Simulation summary

| compound | space group | case | theory | remark | result | expt. |
|---|---|---|---|---|---|---|
| rock-salt molybdenum mononitride | - | - | PBE | - | volume per atom 10.2 A^3/atom | MoN (P63mc): volume 10.01 Å³/atom (diffraction) |
| Ti3Co2Ni2Si5 | Pmm2 | biaxially strained by +1% in the (001) plane | WC | - | calculated band gap E_g 0.00 eV | - |
| ordered MoS0.75Se0.75Te0.5 | Pm | biaxially strained by -1% in the (001) plane | PBE+D3(BJ) | - | total energy per atom referenced to zero strain 2.931 meV/atom; average in-plane stress (σ_xx + σ_yy)/2 (tensile > 0) -2.263 GPa | - |
| ordered Na0.5Li0.5S | P63/mmc | +1.6% [1-100] uniaxial strain, lateral dimensions fixed | RPBE | doubtful: the differences between the cells may be largely numerical noise or rounding | conduction-band effective mass 0.44 mₑ | - |
| BaSr2O3 | P-3m1 | -1% uniaxial strain along [0001] | GW (G₀W₀@PBE) | - | calculated band gap E_g 4.19 eV | - |
| InScO3 | P63/mmc | at the lattice parameters of InGaO3 | LDA | doubtful | harmonic mean of the directional hole effective masses 1.287 mₑ | - |
| CaAu2Si2 | I4/mmm | - | PBE | - | volume per atom 19.3 A^3/atom | volume 18.70 Å³/atom (diffraction) |
| Li2BiNbO6 | R3 | uniaxial strain ε = +0.5% along [0001] | PBEsol | - | total energy per atom referenced to zero strain 0.101 meV/atom; uniaxial stress (tension positive) 0.890 GPa | - |
| Mn2PI | Cm | -1% uniaxial strain along [100] | SevenNet-0 (machine-learned potential) | doubtful: it relaxed to a cell whose proportions differ from the given one's by over 8% | volume per atom 21.3 A^3/atom | - |
| MgCdPb2O4 | P4mm | - | rev-vdW-DF2 | - | density ρ 7.212 g cm⁻³; average nearest-neighbour interatomic distance 2.190 angstrom; lattice parameter along the a axis 4.108 angstrom; cell parameter along the c axis 8.393 angstrom; average distance from the Pb site to its 4 nearest neighbors 2.366 angstrom | - |
| rock-salt BaSe | Fm-3m | - | rSCAN | - | E_form -2.36 eV atom⁻¹ | formation enthalpy -89 kcal/mol (298.15 K) |
| ordered In0.5Al0.5As0.5Sb0.5 | Pmm2 | - | MACE-MPA-0+D3(BJ) (machine-learned potential) | - | volume per atom 28.4 A^3/atom | - |